First-principles data

| crystal | symmetry | observed | theory | volume [Å³/atom] |
|---|---|---|---|---|
| Y5Al2Te2 | Cmce | - | r2SCAN | 27.4 |
| Sn₃RhMn₂ | Cmmm | - | r2SCAN | 20.1 |
| AlNi₆Si | P4/mmm | - | r2SCAN | 10.7 |
| Zn₂AcCa | Fm-3m | - | r2SCAN | 27.4 |
| ZnRa₃O₄ | R-3c | - | r2SCAN | 20.3 |
| Al₂La₃ | Imm2 | - | r2SCAN | 29.3 |
| Ca₂Si₃O₈ | C2/m | - | r²SCAN+rVV10 | 10.3 |
| antifluorite rubidium oxide | - | volume 25.52 Å³/atom (diffraction) | r2SCAN | 25.6 |
| Ni₅GeO₁₀B₂ | Pmc2₁ | - | r²SCAN+U | 9.3 |
| Cu3PS4 | Pmn21 | volume 17.52 Å³/atom (diffraction) | r²SCAN+rVV10 | 16.9 |
| PmSe | P6₃/mmc | - | r²SCAN+rVV10 | 26.2 |
| Cu₉Mg₂Sr | P6₃/mmc | - | r2SCAN | 14.8 |
| YWN2 | P-1 | - | r²SCAN+rVV10 | 11.8 |
| MgMn2SnO6 | R3 | - | r2SCAN | 10.7 |
| PrSbTe | P4/nmm | - | r²SCAN+rVV10 | 30.2 |
| OsCs₂O₅ | Fmm2 | - | r2SCAN | 24.2 |
| FeSc₆As₂ | P-62m | - | r²SCAN+rVV10 | 19.8 |
| Cr₂Nb₄Si₅ | Ibam | - | PBEsol | 14.0 |
| β-tellurium trioxide | - | volume 11.35 Å³/atom (diffraction) | rev-vdW-DF2 | 11.8 |
| L12 Pd₃Yb | - | volume 16.66 Å³/atom (diffraction) | r2SCAN | 16.9 |
| Al₂SiO₅ | Pnnm | volume 10.70 Å³/atom (298 K, diffraction) | r²SCAN+rVV10 | 10.6 |
| AlCdAsS | R3m | - | HSE06 | 23.9 |
| VZn₂O₄ | Imma | - | r2SCAN | 10.5 |
| Li2Pt | P6/mmm | volume 13.52 Å³/atom (diffraction) | r2SCAN | 13.3 |
| Ga₂Y₅Sb₂ | Cmce | - | r²SCAN+rVV10 | 26.5 |
| NiNb₂O₁₀Se₂ | P-1 | - | r²SCAN+U | 13.1 |
| magnesium cobalt hydride | P4/nmm | - | r2SCAN | 8.0 |
| cubic double perovskite RuGdBa₂O₆ | - | - | r2SCAN | 14.8 |
| BeSc₂Si₃ | P6/mmm | - | r2SCAN | 15.7 |
| NiVP | Pnma | - | r2SCAN | 11.7 |
| SrCrO4 | P21/c | volume 14.26 Å³/atom (diffraction) | r²SCANh | 14.2 |
| ordered Mg₀.₇₅Cd₀.₂₅S | Pmn2₁ | - | r²SCAN+rVV10 | 23.0 |